crystal  symmetry  case  experiment  functional  remark  IP [eV]
MgGeAs2(010)  Pna2_1  slab thickness = 12.6 Å  -  HSE06@PBE  -  5.6
SrLaGaO4(100)  I4mm  slab thickness = 9.6 Å  -  LAK  -  4.7
2H-GaP(10-10)  -  slab thickness = 13.5 Å  GaP (F-43m): ionisation energy 6 eV (approximate)  DFT-PBE  -  5.2
In3PSb2(11-20)  P3m1  slab thickness = 4.5 Å  -  PBE+D3  -  5.0
BiSbTe3  -  2D sheet  -  HSE06@PBE  -  5.4
Zn5SeTe4(100)  I-4  slab thickness = 18.9 Å  -  DFT-PBE  -  5.2
Pb2SSe  P3m1  (11-20) surface, 7.6 Å film  -  DFT-PBEsol  -  4.6
zinc-blende ZnS(110)  -  slab thickness = 7.6 Å  ionisation energy 7.5 eV ((110) face, photoemission)  DFT (r2SCAN)  -  6.3
Sc2O3(100)  C2/m  slab thickness = 5.6 Å  -  DFT-PBE  -  6.2
CdZnF4  Cmmm  (010) surface, 14.0 Å film  -  DFT-PBEsol  -  8.1
RbGeCl3(100)  P2_1/m  slab thickness = 16.4 Å  -  SCAN  -  6.1
HfSe2(001)  P2_1/c  slab thickness = 16.2 Å  -  DFT (r2SCAN)  -  5.6
WSSe  Cm  2D sheet, 1L nanosheet  -  PBE+D3(BJ)  -  5.3
GeSb2Se2Te2  R3m  2D sheet, 1L nanosheet  -  rev-vdW-DF2  doubtful  5.0
AsSbSTe2  R3m  sheet, 1 layer  -  PBE0@PBE  -  5.3
AlAs(110)  -  slab thickness = 10.1 Å  AlAs (F-43m): ionisation energy 6 eV  LAK  -  5.7
SnBiSbTe4  -  2D sheet  -  HSEsol  doubtful  5.4
HfZrN2Cl2  -  sheet  -  DFT-PBEsol  -  6.6
NaBaP  P-62m  (10-10) surface, 20.4 Å film  -  PW91  -  1.7
GaAlNP(11-20)  P3m1  slab thickness = 5.2 Å  -  RPBE  -  5.3
MgSiO3(100)  C2/m  slab thickness = 20.7 Å  -  HSE06@PBE  -  7.9
NaBiSSe(11-20)  R3m  slab thickness = 4.1 Å  -  HSE06@PBE  -  5.4
CaCd2As2(11-20)  P-3m1  slab thickness = 4.5 Å  -  MS2  -  4.8
Sc3Ga2N5(110)  I4/mmm  slab thickness = 6.6 Å  -  DFT-PBE  -  3.7